Simulation summary

HgCu2S2Te (P3m1) was studied in DFT (PBEsol), where its calculated band gap equals 0.00 eV.
InGa5P3As3 (P3m1) was studied in DFT (PBEsol), where its elastic constant C33 equals 161.6 GPa, its elastic constant C44 equals 33.90 GPa, its Poisson's ratio (Hill average) equals 0.257, its Vickers hardness (empirical estimate) equals 6.332 GPa, its longitudinal speed of sound in a polycrystal equals 5.129 km/s and its transverse speed of sound in a polycrystal equals 2.934 km/s.
PtAu$_{5}$ (C2/m, #12) (at 8 GPa) was studied in DFT (PBEsol), where its lowest optical phonon at the zone centre (negative if imaginary) equals 69.15 cm⁻¹.
Sc$_{3}$C$_{2}$ (P$\bar{3}$m1, #164) (at 10 GPa) was studied in DFT (PBEsol), where its volume equals 13.4 Å³ per atom.
TiCoGe (P$\bar{6}$2m, #189) (-3.6% uniaxial strain along [11-20]) was studied in PET-OMat-S (machine-learned potential) (remark: without LO-TO splitting), where its highest zone-center phonon frequency equals 316 cm⁻¹.
Al$_{2}$NP (Pmn2$_{1}$, #31) was studied in PET-MAD-S 1.6 (machine-learned potential), where its lowest optical phonon at the zone centre (negative if imaginary) equals 133.7 cm⁻¹, its mean lattice thermal conductivity at 300 K equals 36.82 W/(m K) and its mean lattice thermal conductivity at 300 K with a single isotope of each element equals 36.82 W/(m K).
Within r2SCAN meta-GGA, NiAs-type ScTe (P63/mmc) (-1% biaxial strain in the (11-20) plane) (remark: doubtful) is found to have a mean Fermi velocity of 2.970 10⁵ m/s.
ZrO$_{2}$ (P4$_{2}$/nmc, #137) was studied in PET-OMAD-S (machine-learned potential) (remark: without LO-TO splitting), where its highest zone-center phonon frequency equals 632 cm⁻¹. As measured, ZrO2 (P42/nmc) has a highest zone-centre phonon of 648 cm⁻¹ (tetragonal, powder, Raman spectroscopy).